Calculated properties

## Mg2SnSiAs4 [I-4], -1% biaxial strain in the (100) plane
BLYP+D3(BJ) results
calculated smallest direct gap: 1.196 eV

## C2Cl2FNS [P212121]
rVV10 results
calculated smallest direct gap: 3.496 eV

## In3GaSb4 [I-42m], -2% uniaxial strain along [110]
hybrid DFT (HSE06) results
calculated smallest direct gap: 0.271 eV

## Pb2SnMgTe4 [R-3m]
DFT-PBEsol results
calculated smallest direct gap: 0.446 eV

## MgBeHg4S6 [Cm]
r2SCANh results
calculated smallest direct gap: 1.633 eV

## Ag2HfS2Se [C2/m], +2% uniaxial strain along [010]
hybrid DFT (HSE06) results
calculated smallest direct gap: 2.099 eV
energy relative to the unstrained cell: 2.133 meV/atom
uniaxial stress, positive in tension: 1.256 GPa

## SrTiO3 [P4mm]
PBEsol+U results
remark: doubtful
calculated smallest direct gap: 2.617 eV
measured: SrTiO3 (cubic perovskite, Pm-3m): smallest direct gap 3.75 eV

## PdTeO3 [P21/m]
evGW0@PBEsol results
calculated smallest direct gap: 1.938 eV
median energy of the optical transitions: 6.479 eV

## Sc2In2P3F3 [C2]
evGW0@r2SCAN results
calculated smallest direct gap: 1.599 eV
median energy of the optical transitions: 4.591 eV

## BaPtO3 [P6322]
M06-HF results
calculated smallest direct gap: 10.50 eV

## zircon-type LuVO4 [I41/amd], +3% biaxial strain in the (001) plane
LAK results
calculated smallest direct gap: 3.542 eV
measured: unstrained LuVO4 (I41/amd): band gap 3.79 eV (normal-incidence reflectance maximum)

## rock salt ZnS [Fm-3m], -2.4% biaxial strain in the (001) plane
hybrid DFT (HSE06) results
remark: doubtful
calculated smallest direct gap: 3.243 eV
measured: unstrained ZnS (sphalerite, F-43m): band gap 3.67 eV